Simulation summary

- Li₂CuO₂ (Immm): DFT (r2SCAN) volume 9.7 Å³/atom; vs experiment: volume = 9.85 Å³/atom (diffraction)